Calculated properties

| Compound | Space group | Case | lab value | Method | Remark | Result |
|---|---|---|---|---|---|---|
| Mo$_2$Ba$_3$O$_8$ | C2, no. 5 | - | - | r2SCAN+U | - | atomic volume 16.9 Å³ per atom |
| BaNaTeF | P4/nmm, no. 129 | - | - | r2SCAN+rVV10 | - | E$_{form}$ -2.53 eV per atom |
| K2Ca3Si3O10 | P-1 | - | - | HSE | - | magnetization M 0.00 μB/atom |
| Ti$_3$Si$_2$ | P4/mbm, no. 127 | - | - | isotropic Eliashberg theory in r2SCAN | - | superconducting critical temperature T$_c$ (isotropic Migdal–Eliashberg, r2SCAN) 0.0 K |
| Ruddlesden-Popper SnBa$_2$O$_4$ | I4/mmm, no. 139 | - | - | DD-RSH-CAM with spin-orbit coupling | - | computed smallest vertical gap relative to the band gap E$_g$, both from DD-RSH-CAM 0.30 eV |
| Zn$_2$HgSe$_3$ | Cc, no. 9 | - | - | HSE | - | computed E$_g$ (direct) 1.39 eV; computed band gap including spin-orbit coupling 1.26 eV |
| ThTi2O6 | P-31m | - | ThTi2O6 (C2/m): volume 12.86 Å³/atom (diffraction) | r²SCAN | - | atomic volume 12.6 Å³ per atom |
| VTiLiO$_4$ | P4$_3$22, no. 95 | - | - | r2SCAN+U | - | E$_{form}$ -2.85 eV per atom |
| nordenskiöldine (CaSnB$_2$O$_6$) | - | - | - | r²SCAN | - | compression modulus 129 GPa |
| Ca$_3$AsP$_2$ | P$\bar{6}$2m, no. 189 | - | - | r²SCAN | - | shear modulus μ 34 GPa; modulus of elasticity 84 GPa |
| low-temperature WLa$_2$O$_6$ | - | - | - | HSE | - | computed E$_g$ (direct) 4.81 eV |
| NiPrO$_3$ | R$\bar{3}$c, no. 167 | (10$\bar{1}$4) surface plane | - | r²SCAN | - | work function Φ 5.73 eV |
| dolomite CaMgC$_2$O$_6$ | - | - | shear modulus 45 GPa (dolomite), Young's modulus 116.6 GPa (dolomite) | r2SCAN+rVV10 | - | shear modulus μ 48.9 GPa; modulus of elasticity 127 GPa |
| Ti$_3$Ca$_2$O$_8$ | C2/m, no. 12 | (31$\bar{1}$) surface plane | - | r²SCAN | - | VBM depth below vacuum 6.91 eV |
| AlNiHf | P$\bar{6}$2m, no. 189 | (11$\bar{2}$0) surface plane, NSP calculation | - | r²SCAN | - | surface energy per unit area 2.23 J/m² |
| Sc5As4Te | R-3m | - | - | r²SCAN | - | D$_{calc}$ 5.04 g/cm3; ΔE vs. competing phases 16 meV per atom; crystal binding energy relative to isolated atoms 4.96 eV per atom; Fermi-level density of states 0.25 per eV per atom |
| AcSb | Fm$\bar{3}$m, no. 225 | - | - | the relaxation of a second structure type (r2SCAN+rVV10) | - | computed Kohn–Sham gap change on transformation to the zincblende phase 1.53 eV; volume difference of the zinc-blende polymorph relative to the original structure 35.0 % |
| FeRb$_3$O$_3$ | C2/m, no. 12 | - | - | r²SCAN | - | maximum local moment m$_{max}$ 3.52 μB; magnetisation μ$_{0M}$ 0.00 T; E(lowest non-FM order) − E(FM) -84 meV per magnetic atom |
| Mg$_6$SiO$_8$ | Fm$\bar{3}$m, no. 225 | - | - | r2SCAN+rVV10 | - | D$_{calc}$ 3.52 g/cm3; ΔE vs. competing phases 43 meV per atom; crystal binding energy relative to isolated atoms 5.60 eV per atom |
| Sn$_2$Ti$_3$O$_{10}$ | Cmm2, no. 35 | - | - | r²SCAN | - | atomic volume 11.1 Å³ per atom |
| HgBa$_2$TeO$_6$ | C2/m, no. 12 | - | - | r²SCAN | - | E$_{form}$ -1.93 eV per atom |
| In$_2$MgGeN$_4$ | I$\bar{4}$2m, no. 121 | - | - | r²SCAN | - | magnetization M 0.00 μB/atom |
| PrCoSi | P4/nmm | double counting: fixed, bands: r2scan, kelvin: 600 | - | r2SCAN+DMFT at 600 K with a fixed double counting | 4f levels left out | relative DMFT spectral weight of the magnetic ions at the poorer gap edge (taken as 0 for no gap or a gap set by a wide band) 0.00 % |
| CdFeS$_2$O$_8$ | C2/m, no. 12 | - | - | r2SCAN+U | - | shear modulus μ 35 GPa; modulus of elasticity 90 GPa |